Simulation summary

crystal; space group; system; method; remark; result; experimental value
calcite-type InBO3; R-3c, rhombohedral; -; PET-OMAD-S (machine-learned potential); -; average volume per atom 11 Å^3/atom; volume = 10.36 Å³/atom (296 K, diffraction)
NiGa; R-3m; -; PET-OMAD-S (machine-learned potential); -; bulk modulus K 153 GPa; -
B4PN3; Cm; -; PBEsol; -; "empirically predicted hardness HV 38.70 GPa; longitudinal wave velocity of the polycrystalline aggregate 13.74 km/s; isotropic aggregate VS 8.787 km/s; Debye temperature from elastic constants 1484 K"; -
ZnO; F-43m, cubic; P = 1.5 GPa; PBEsol; without LO-TO splitting; maximum zone-center phonon frequency (no LO-TO splitting) 394 cm^-1; ZnO (P63mc) at ambient pressure: highest zone-centre phonon = 551.7 cm⁻¹ (single crystal, 10 K, inelastic neutron scattering)
BeHf3; P6_3/mmc, hexagonal; -; PBEsol; -; "theoretical density 12.41 g cm⁻³; average nearest-neighbor distance 2.870 Å; lattice parameter along the a axis 5.917 Å; unit cell dimension c 4.805 Å; average bond length from Be to its 12 closest atoms 2.936 Å; average bond length from Hf to its 12 closest atoms 2.959 Å"; -
ZnK4As2; R-3m, rhombohedral; -; PET-OMAD-S (machine-learned potential); -; average volume per atom 36 Å^3/atom; volume = 36.67 Å³/atom (293 K, diffraction)
MoTa; P4/nmm, tetragonal; -; PBEsol; -; "product of resistivity and electron mean free path in the ab plane 6.780 10⁻¹⁶ Ω m²; product of resistivity and electron mean free path along the c direction 7.838 10⁻¹⁶ Ω m²"; -
Ge; -; -; GFN1-xTB (tight binding); -; average volume per atom 24 Å^3/atom; volume = 22.64 Å³/atom (298 K, diffraction)
ZnCdSSe; R3m, rhombohedral; -; PBEsol0; -; calculated bandgap energy 2.8 eV; Cd0.5Zn0.5S0.5Se0.5 (wurtzite, P63mc): band gap = 2.43 eV (film, 300 K, optical transmission)
rorisite (CaFCl); -; (001) in-plane biaxial strain of -3%; optB88-vdW; -; average volume per atom 17 Å^3/atom; unstrained CaFCl (P4/nmm): volume = 17.23 Å³/atom (diffraction)
zincblende AlP; F-43m, cubic; -; GW (G0W0@PBE); -; calculated minimum direct band gap 4.135 eV; smallest direct gap = 3.6 eV (cubic, 4.2 K, at Γ point)
MoP; P-6m2, hexagonal; -; AM05; -; average volume per atom 14 Å^3/atom; volume = 14.35 Å³/atom (diffraction)